Calculated properties

| formula | symmetry | case | theory | cell volume per atom [A^3/atom] | lab value |
|---|---|---|---|---|---|
| wurtzite H$_4$NF | - | pressurized to 12 GPa | hybrid DFT (HSE06) | 7 | H4NF (P63mc) at ambient pressure: volume = 10.17 Å³/atom (diffraction) |
| Ga$_2$Se$_3$ | I4$_1$md | - | PET-OMAD-S (machine-learned potential) | 28 | Ga2Se3 (Cc): volume = 24.56 Å³/atom (diffraction) |